DFT results

Crystal  Space group  Functional  Remark  Heat of formation [eV per atom]  experimental value
ordered In0.2Ga0.8N  I-4  r²SCAN  -  -0.48  -
AlGa2N4Y  P-42m  LDA  doubtful: it includes the strain energy of another functional's geometry  -1.14  -
CuTi  P3m1  PBE  -  0.09  CuTi (P4/nmm): formation enthalpy -22.25 kJ/mol (calorimetry)
In4N8Sc3Y  P3m1  revTPSS  -  -0.75  -
Pd4Se  P-42_1c  r²SCAN  -  -0.17  -
Cd2ZnN2  I4/mmm  MACE-MPA-0 (machine-learned potential)  -  0.42  -
CSiTi2  Pmm2  r²SCAN  doubtful: it includes the strain energy of another functional's geometry  -0.37  -
CuAlTe2  Amm2  r2SCAN+rVV10  doubtful: it includes the strain energy of another functional's geometry  -0.11  -